formula & symmetry & system & experimental value & functional & result \\
\hline
A15 Nb3Ir & - & - & volume = 16.92 Å³/atom (diffraction) & r²SCAN & atomic volume 17.0 Å3/atom \\
Y2Ni3MnGe4 & P-4m2, #115 & (001) plane strained biaxially by -2.4% & - & r²SCAN & average DOS within approximately ±0.2 eV of the Fermi level 0.435 states/eV per atom; maximum local spin moment 3.669 μ_B; mean in-plane normal stress in the tension-positive convention -3.603 GPa \\
Eu2MgZnAl6 & C222, #21 & - & - & HISS & average DOS within approximately ±0.2 eV of the Fermi level 0.205 states/eV per atom; spin polarization P close to the Fermi level -2.74 %; maximum local spin moment 7.000 μ_B \\
Pt2Ni3Pb4 & P3m1, #156 & using the Pt2Ni3Sn4 cell parameters & - & r²SCAN & calculated Eg 0.00 eV \\
BaCaY4O8 & F-43m, #216 & - & - & r²SCAN & elastic stiffness coefficient c44 51.32 GPa; VRH Poisson's ratio 0.346; longitudinal sound speed in the polycrystalline material 5.994 km/s; polycrystalline transverse sound velocity 2.909 km/s; Debye temperature derived from elastic moduli 380.2 K \\
LaIr2Al2 & I4/mmm, #139 & - & - & SCAN & average DOS within approximately ±0.2 eV of the Fermi level 0.507 states/eV per atom \\
TiCuAg3Al & Amm2 & - & - & EAM (force field) & atomic volume 16.8 Å3/atom \\
CdZnSe2 & P3m1, #156 & - & - & GGA-PBEsol & atomic volume 25.2 Å3/atom \\
Ti2TaFe & I4/mmm, #139 & - & - & PET-OMat-S (machine-learned potential) & lowest zone-centre optic mode frequency (negative when imaginary) 103.9 1/cm \\
Co2NiIn2 & R3m & - & - & r²SCAN & mass density 9.071 g/cm³; average nearest-neighbor distance 2.584 Å; lattice constant a 4.312 Å; c lattice constant 13.85 Å; mean In-site bond distance (CN = 14) 2.867 Å \\
Mo2CrRuN4 & P-3m1 & - & - & HSE & average DOS within approximately ±0.2 eV of the Fermi level 0.481 states/eV per atom \\
ZrTaNb6 & Amm2, #38 & +2.4% shear deformation between [001] and [010] & - & GGA-PBEsol & average DOS within approximately ±0.2 eV of the Fermi level 1.551 states/eV per atom; strain energy 0.341 meV/atom; shear stress 0.322 GPa \\